According to r2SCAN, CrN2Ta (P4/mmm) has a volume of 10 Å³ per atom.
At the r2SCAN level, HfN2Ta (Amm2) (uniaxial strain ε = +2% along [001]) shows a density of states within about 0.4 eV of the Fermi level of 0.305 states/eV per atom, an energy relative to the unstrained cell of 6.840 meV/atom and a uniaxial stress, positive in tension of 9.813 GPa.
At the LDA level, Ge2Y (P6/mmm) shows a density of states within about 0.2 eV of the Fermi level of 0.465 states/eV per atom and a mean Fermi velocity of 6.910 10⁵ m/s.
According to PBE+D3(BJ), NbSSe (P-3m1) has a density of 5.656 g/cm³, a mean distance to the nearest neighbour of 2.505 Å, a lattice constant a of 3.367 Å, a lattice constant c of 12.20 Å and a mean distance from the Nb site to its 6 nearest neighbours of 2.530 Å.
At the SevenNet-l3i5 (machine-learned potential) level, Ca2O6TiZr (Pmm2) shows a volume of 14 Å³ per atom.
At the PBEsol level, O8SiSn2W (R3m) shows a hole mass (harmonic mean over directions) of 3.146 m_e.
At the PBEsol level, AlCdInO4 (R3m) (uniaxial strain ε = -1% along [11-20]) shows a volume of 12 Å³ per atom.
According to r2SCAN, a free-standing 2D crystal of Bi2MnTe4 has an ionization potential of 5.1 eV.
According to PBEsol, a sheet of SnGeO2 (+2.4% uniaxial strain along a shortest lattice vector, other dimensions held) has an ionization potential of 5.4 eV.
According to r2SCAN, C2SiSn (P3m1) (P3m1 configuration, 38% heteroatomic pairs) has a mean electron effective mass of 0.38 electron masses.
At the LDA level, Bi3In5 (I4/mcm) (uniaxial strain ε = -2% along [110]) shows a volume of 27 Å³ per atom.
At the PBEsol level, L12 Pd3Sc shows an elastic constant C44 of 96.68 GPa, a Poisson's ratio (Hill average) of 0.315, a longitudinal speed of sound in a polycrystal of 5.174 km/s, a transverse speed of sound in a polycrystal of 2.690 km/s and an elastic Debye temperature of 360.8 K.
According to PBE, NaCl-type tin(II) selenide (remark: doubtful: it includes the strain energy of another functional's geometry) has an energy relative to the Pnma structure of -2.66 meV/atom.
At the LDA level, wurtzite indium(III) antimonide (remark: without LO-TO splitting) shows a highest zone-center phonon frequency of 180 cm⁻¹. Measurements on InSb (F-43m) find a highest zone-centre phonon of 184.8 cm⁻¹.
At the PBEsol level, a free-standing 2D crystal of GeSbTe4Y (fixed GeBiSbTe4 cell) (remark: doubtful) shows a work function of 5.2 eV.
According to PBEsol, Pb2SSe (P4/mmm) (remark: doubtful: the gap is so narrow that the bands may be crossed or inverted) has a calculated band gap of 0.1 eV. As measured, PbS0.5Se0.5 (alloy, Fm-3m) has a band gap of 0.33 eV (300 K).